Simulation summary

## HfS3 (P2_1/m), under uniaxial strain of +1.5% in the [010] direction
rVV10 results
calculated electronic band gap: 1.26 eV
experiment: unstrained HfS3 (P21/m): band gap = 1.95 eV

## Sr2Mn2OTe2F2 (I4/mmm)
GGA-PBEsol results
softest optical mode frequency at q = 0 (negative if unstable): 55.21 cm⁻¹

## Cs5AuI4 (I4/mmm)
r²SCAN+D3(BJ)-ATM results
softest optical mode frequency at q = 0 (negative if unstable): 10.45 cm⁻¹
average electronic part of the relative permittivity: 2.811
direction-averaged n(0): 1.677
ne − no: -0.002

## InGa2P2Sb (Cm)
GGA-PBEsol results
mh* (harmonic average over directions): 0.090 m0
arithmetic mean of the Voigt and Reuss shear moduli: 37.37 GPa
isotropic Young's modulus in the Voigt–Reuss–Hill (VRH) scheme: 94.29 GPa
ν (Hill average): 0.262
theoretical Vickers hardness (Hv, empirical model): 5.642 GPa

## TaRhIr2 (P4/mmm)
r²SCAN results
bulk elastic modulus: 330 GPa

## CsCl-type FeV, biaxial ε∥ = -3%, (001) plane
GGA-PBEsol results
remark: doubtful
strain energy: 12.84 meV/atom

## MgTiN2 (R-3m)
LDA results
calculated electronic band gap: 0.25 eV

## CuGe2As3 (Imm2)
r²SCAN results
cell volume per atom: 22.0 Å^3/atom

## Ti4ZnC2P (P-6m2)
MACE-MPA-0 (machine-learned potential) results
remark: without LO-TO splitting
highest optical phonon frequency at Γ: 512 cm⁻¹

## ZrNbCB (P4/mmm)
GGA-PBEsol results
C13: 104.3 GPa
C33: 553.6 GPa
C44: 133.3 GPa
direction-averaged ωp: 3.368 eV
ωp (basal plane): 3.325 eV
intraband plasma frequency ωp (E ∥ c): 3.454 eV

## ZnO (R3m)
PBEsol+D3(BJ) results
calculated smallest valence-to-conduction band gap at the same k-point: 0.897 eV
experiment: ZnO (P63mc): band gap = 3.37 eV (powder, 10 K, photoluminescence)

## Cs3RbAg2Bi2 (Pm)
r²SCAN+rVV10 results
electron effective mass: 0.21 m0

## HfZrMoGa (P4mm)
GGA-PBEsol results
softest optical mode frequency at q = 0 (negative if unstable): 107.4 cm⁻¹
e-ph resistivity at 300 K (I ∥ ab): 21.66 μΩ·cm
phonon-induced electrical resistivity in the c direction at 300 K: 41.65 μΩ·cm
e-ph coupling constant: 0.428
mean free path of electrons at 300 K: 5.739 nm

## MgY2SiN4 (I-42m)
MACE-MPA-0 (machine-learned potential) results
softest optical mode frequency at q = 0 (negative if unstable): 138.6 cm⁻¹

## chalcopyrite BeSiN2 (I-42d), biaxial ε∥ = +1%, (110) plane
PET-MAD-S 1.6 (machine-learned potential) results
Tr(κL)/3 at 300 K: 133.8 W m⁻¹ K⁻¹
lattice thermal conductivity κ⊥ (normal to c) at 300 K: 127.9 W m⁻¹ K⁻¹
lattice thermal conductivity κL along c at 300 K: 145.5 W m⁻¹ K⁻¹
κl,avg (300 K, no isotope scattering): 138.9 W m⁻¹ K⁻¹

## PdAuZn (I4mm)
HSE results
calculated electronic band gap: 0.00 eV

## CsRbCd2P2 (P4mm), -0.8% biaxial strain in the (001) plane
mTASK results
calculated electronic band gap: 1.46 eV

## Mo2CoP (Amm2)
GGA-PBEsol results
softest optical mode frequency at q = 0 (negative if unstable): 129.7 cm⁻¹
e-ph coupling constant: 0.234
mean free path of electrons at 300 K: 7.671 nm

## ordered Zr0.5Ti0.5Si (Pmn2_1)
GGA-PBEsol results
softest optical mode frequency at q = 0 (negative if unstable): 159.6 cm⁻¹
e-ph coupling constant: 0.130
mean free path of electrons at 300 K: 15.30 nm

## LaNiP (I41md)
OFR2 results
formation energy from the elements: -1.25 eV/atom

## Hg2ZnSeTe2 (Imm2), at 3 GPa
HSE results
calculated smallest valence-to-conduction band gap at the same k-point: 0.498 eV

## Mg3SSeTe (Cm)
GGA-PBEsol results
calculated smallest valence-to-conduction band gap at the same k-point: 1.980 eV

## NbMoCN (R3m)
GGA-PBEsol results
electronic DOS in a window of about ±0.2 eV centered on the Fermi energy: 0.392 states/eV per atom
Fermi velocity averaged over the Fermi surface: 5.183 10⁵ m/s
arithmetic mean of the Voigt and Reuss shear moduli: 86.62 GPa
isotropic Young's modulus in the Voigt–Reuss–Hill (VRH) scheme: 237.2 GPa
C11: 501.1 GPa
C12: 256.8 GPa

## KRhF6 (R-3)
MS0 results
largest on-site spin moment: 1.239 μB